Computed values

Q: What does r²SCAN give for Sn2GeO6 [Pnnm, orthorhombic]?
A: The volumetric mass density is 6.73 g/cm3 and the atomisation energy per atom is 4.86 eV/atom.

Task: estimate the r2SCAN+rVV10 result for BaCuScTe3 [Cmcm, orthorhombic].
Answer: magnetic moment 0.0 μ_B/atom

Task: estimate the r²SCAN result for a (110)-oriented MgCdAs4 surface [P2_1/c, monoclinic].
Answer: surface formation energy 0.4 J m-2

Task: estimate the r²SCAN result for a dilute Cu solute in ScTi4N4 [P-3m1].
Answer: ΔH_sol(Cu) 2.09 eV, enthalpy of solution of Cu at saturation 2.16 eV, ΔV_rel(Cu) 10.4 Å^3 and heat of solution at saturation minus that from the element 0.07 eV

Task: estimate the r²SCAN result for Bi2MgS4 [Pnma].
Answer: incompressibility 40 GPa

Q: What does r²SCAN give for a (010)-oriented ScNi4Si surface [Cmmm, orthorhombic] (no spin)?
A: The surface formation energy is 2.1 J m-2.

Q: What does SCAN give for Hf12O23 [P1, triclinic]?
A: The volumetric mass density is 8.39 g/cm3.

Task: estimate the HSE06 result for Ga7AlSb8 [F-43m, cubic].
Answer: computed SOC-corrected band gap 0.69 eV

Task: estimate the HSE06 result for La7YAl8O24 [Pm-3m].
Answer: volumetric mass density 6.46 g/cm3 and ΔE vs. competing phases 23 meV per atom

Task: estimate the r2SCAN+rVV10 result for CsHfReN4 [Pna2_1, orthorhombic].
Answer: magnetic moment 0.0 μ_B/atom

Measurements on Zn2SbN3 (alloy, P63mc) find a band gap of 1.55 eV (film, 4.25 K, near-band-edge photoluminescence).
Q: What does DD-r2SCANH with spin-orbit coupling give for Zn2SbN3 [C2/m]?
A: The computed VBM–CBM gap is 2.1 eV.

Q: What does r²SCAN give for a (0001)-oriented Be3TaN3 surface [P6_3/mmc, hexagonal]?
A: The surface formation energy is 1.6 J m-2.

Q: What does r²SCAN give for a (13-3)-oriented B3AsP2 surface [Cc, monoclinic]?
A: The surface formation energy is 1.9 J m-2.

Task: estimate the r2SCAN+rVV10 result for lithium permanganate [C2/m, monoclinic].
Answer: magnetic moment 0.0 μ_B/atom

Q: What does r2SCAN+rVV10 give for LiCuAl2Se4 [P2221]?
A: The formation energy per atom is -1.0 eV/atom.

Q: What does r2SCAN+rVV10 give for HgCdTe2 [P4_2/m, tetragonal]?
A: The modulus of rigidity is 7 GPa and the elastic modulus is 18 GPa.

Task: estimate the HSEsol result for Cu2BeSiTe4 [I-4].
Answer: formation energy per atom -0.3 eV/atom

Task: estimate the r2SCAN+rVV10 result for a (021)-oriented GdSc22AlTe12S24 surface [Pmm2, orthorhombic].
Answer: surface formation energy 0.5 J m-2

Q: What does r2SCAN+rVV10, against HSE06's band edges give for a H_i center in RbTl2BiSe3 [P2_13, cubic]?
A: The donor ionisation energy (E_C − E_D) is 0.71 eV, the acceptor ionization energy ΔE_A from the valence band edge is 1.06 eV and the deepest defect energy level (above the VBM or below the CBM, whichever is closer) is 0.71 eV.

Q: What does r2SCAN+rVV10 give for sulphotsumoite (Bi3Te2S)?
A: The formation energy per atom is -0.2 eV/atom.

Task: estimate the r²SCAN result for Y5RhSn4 [Cmcm, orthorhombic].
Answer: volumetric mass density 6.39 g/cm3, ΔE vs. competing phases 74 meV per atom, atomisation energy per atom 4.74 eV/atom and DOS(E_F) 0.64 per eV per atom

Task: estimate the the study of adsorption in HSE06 (starting from r2SCAN+rVV10's structures) result for the (100) surface of PdAlGe2Ir2Te3 [P21/c].
Answer: HSE06 adsorption energy of CO -0.52 eV

Q: What does r2SCAN+D3 give for Mg5TeSe3S [R3m] (temperature: 1000, phases: crystal)?
A: The AIMD crystal volume at 1000 K is 21.90 Å³/atom.

Q: What does PBEsol give for TbCu2Al [Fm-3m, cubic]?
A: The volumetric mass density is 8.00 g/cm3 and the DOS(E_F) is 0.35 per eV per atom.